Formula & Symmetry & System & Theory & Remark & Result & lab value \\
\hline
ordered In$_{0.5}$Ga$_{0.5}$Se & - & 2D sheet & revTPSS & - & calculated minimum vertical band gap 1.671 eV & - \\
In$_2$S$_2$Se & P$\bar{3}$m1 & - & AM05 & - & DOS near E$_F$ (about ±0.2 eV) 0.341 states/eV per atom & - \\
SnSi3Ge4 & R3m & -2.25% biaxial strain in the (0001) plane & DFT-PBEsol & - & DOS near E$_F$ (about ±0.2 eV) 0.103 states/eV per atom & - \\
intermetallic Li$_2$Dy$_3$Ni$_2$ & Pbcm & - & DFT-PBE & - & E$_{form}$ -0.15 eV per atom & - \\
sodium cobalt tin oxide (Na$_2$CoSn$_2$O$_6$) & Fdd2 & - & PBE+U & - & maximum atom-resolved spin moment 2.670 μB & - \\
hexagonal La2O3 & P-3m1 & -1% biaxial strain in the (0001) plane & GW (G0W0 from PBE) & doubtful: the step to a band edge, which was taken from another method's bands, may not hold here & calculated minimum vertical band gap 5.324 eV & La2O3 (C-form, Ia-3): optical gap = 5.6 eV (film, onset of strong absorption, UV absorption edge) \\
niobium zirconium oxide (Nb$_3$ZrO$_8$) & I$\bar{4}$2m & biaxially strained by -0.75% in the (110) plane & DFT-PBEsol & - & lattice strain Δd/d$_0$ of the (110) planes 1.077 % & - \\
PbTiO$_3$ (PTO) & Pm$\bar{3}$m & with the lattice vectors of PbHfO$_3$ & DFT-PBE & - & G$_H$ 55.62 GPa; E$_{Hill}$ 137.8 GPa; C$_{11}$ 133.7 GPa; C$_{12}$ 65.29 GPa; C$_{44}$ 77.06 GPa & unstrained PbTiO3 (P4mm): Young's modulus = 81 GPa (298 K); unstrained PbTiO3 (cubic paraelectric, Pm-3m): C11 = 234 GPa (783 K), C44 = 62 GPa (783 K) \\
LiNiP2O7 & C2 & -1.6% biaxial strain in the (100) plane & HSEsol & - & magnetic moment per atom 0.09 μB per atom & - \\
HfNb$_2$CN$_2$ & P$\bar{3}$m1 & - & PET-OMat-S (machine-learned potential) & - & bulk elastic modulus 233 GPa & - \\
TiSi$_2$O$_6$ & C222 & pressurized to 3 GPa & DFT-PBEsol & - & V/N 15.3 Å^3/atom & - \\
intermetallic Co$_2$Ir & I4/mmm & - & MACE-MPA-0 (machine-learned potential) & not the ground state & G$_H$ 137.1 GPa; E$_{Hill}$ 348.6 GPa; C$_{11}$ 459.2 GPa; C$_{12}$ 108.1 GPa; C$_{13}$ 195.5 GPa; C$_{33}$ 372.4 GPa & - \\
CSi$_7$ & R3 & under uniaxial strain of -1.5% in the [11$\bar{2}$0] direction & MEAM (force field) & - & V/N 15.6 Å^3/atom & - \\
hexagonal close-packed nickel & - & - & DFT-r2SCAN & doubtful & magnetic moment per atom 0.76 μB per atom & Ni (fcc, Fm-3m): saturation moment per atom = 0.6 μB \\
bct tin & I4/mmm & under uniaxial strain of -3.6% in the [100] direction & SCAN & - & V/N 26.6 Å^3/atom & unstrained Sn (I4/mmm): volume = 29.51 Å³/atom (diffraction) \\
MoWS$_2$Te$_2$ & P$\bar{6}$m2 & biaxially strained by +1.5% in the (0001) plane & PBE+D3(BJ) & - & lattice strain Δd/d$_0$ of the (0001) planes -0.562 % & - \\
CdZnSeTe & P3m1 & -1.5% biaxial strain in the (10-10) plane & DFT-HSE06 & doubtful: it includes the strain energy of another functional's geometry & strain energy 0.812 meV/atom & - \\
Co2Ni3Si10 & I4/mmm & -1.5% biaxial strain in the (001) plane & DFT-r2SCAN & - & calculated E$_g$ 0.00 eV & - \\
sodium tantalum oxide (NaTa$_3$O$_8$) & Pmmn & - & DFT-PBEsol & - & bulk elastic modulus 68 GPa & - \\
intermetallic MgAg$_6$ & I4/mmm & under uniaxial strain of -0.5% in the [100] direction & PET-OMat-S (machine-learned potential) & - & V/N 18.0 Å^3/atom & - \\
PrOCl (praseodymium oxychloride) & P4/nmm & - & PBE0 & - & magnetic moment per atom 0.67 μB per atom & - \\
sodium nickel oxide (Na$_2$NiO$_2$) & Cmc2$_1$ & - & DFT-PBEsol & - & V/N 11.7 Å^3/atom & volume = 11.84 Å³/atom (diffraction) \\
barium calcium tin oxide (Ba$_4$CaSn$_5$O$_{15}$) & P4/mmm & - & HSE06@PBE & - & calculated E$_g$ 2.60 eV & - \\
InGaAlP3 & Imm2 & - & DFT (LDA) & - & conduction-band effective mass 0.11 m0 & - \\